First-principles data

Calculations on LaYAlGaO<sub>6</sub> (space group R3) with SevenNet-0+D3(BJ) (machine-learned potential) (remark: without LO-TO splitting) yield a highest-frequency Γ mode without LO–TO splitting of 713 cm^-1.
Calculations on BC<sub>2</sub>N (space group P222<sub>1</sub>) (biaxial ε<sub>∥</sub> = -2.4%, (010) plane) with DFT (PBEsol) (remark: without LO-TO splitting) yield a highest-frequency Γ mode without LO–TO splitting of 1290 cm^-1.
Calculations on antimony telluride (space group R-3m) (under 3 GPa) with CHGNet 0.3.0+D3(BJ) (machine-learned potential) (remark: without LO-TO splitting) yield a highest-frequency Γ mode without LO–TO splitting of 153 cm^-1. Experiment gives Sb2Te3 (rhombohedral, R-3m) at ambient pressure a highest zone-centre phonon of 165 cm⁻¹ (Raman spectroscopy).
With DFT (PBEsol), we obtain for corundum-type In2O3 (space group R-3c) (-2.4% biaxial strain in the (0001) plane, other dimensions held) (remark: without LO-TO splitting) a highest-frequency Γ mode without LO–TO splitting of 641 cm^-1. Experimentally, unstrained In2O3 (R-3c) has a highest zone-centre phonon of 590.3 cm⁻¹ (powder, room-temperature Raman scattering).
Calculations on 3R-WS2 (space group R3m) (-1% biaxial strain in the (10-10) plane) with GFN1-xTB (tight binding) (remark: without LO-TO splitting) yield a highest-frequency Γ mode without LO–TO splitting of 448 cm^-1. In the lab, unstrained WS2 (P63/mmc) shows a highest zone-centre phonon of 438.3 cm⁻¹ (powder, 300 K, infrared reflectance).
Calculations on NaSbOSe (space group R3m) with SevenNet-0 (machine-learned potential) (remark: without LO-TO splitting) yield a highest-frequency Γ mode without LO–TO splitting of 266 cm^-1.
Calculations on InGaPAs (space group Pmm2) (+1.2% axial strain in the [010] direction) with DFT (PBE) (remark: without LO-TO splitting) yield a highest-frequency Γ mode without LO–TO splitting of 303 cm^-1.
Calculations on WC-type vanadium nitride (space group P-6m2) with vdW-DF-cx (remark: without LO-TO splitting) yield a highest-frequency Γ mode without LO–TO splitting of 608 cm^-1.
Calculations on B2 CoFe (space group Pm-3m) (under 1.5 GPa) with DFT (PBEsol) (remark: without LO-TO splitting) yield a highest-frequency Γ mode without LO–TO splitting of 260 cm^-1.
With DFT (PBE), we obtain for a sheet of zirconium disulfide (isotropic in-plane strain of -1%) (remark: without LO-TO splitting) a highest-frequency Γ mode without LO–TO splitting of 341 cm^-1.
Calculations on Sr<sub>2</sub>HfZrO<sub>6</sub> (space group C2/m) with MACE-MPA-0+D3(BJ) (machine-learned potential) (remark: without LO-TO splitting) yield a highest-frequency Γ mode without LO–TO splitting of 781 cm^-1.
With DFT (PBEsol), we obtain for HfSiS (space group P4/nmm) (at 6 GPa) (remark: without LO-TO splitting) a highest-frequency Γ mode without LO–TO splitting of 404 cm^-1.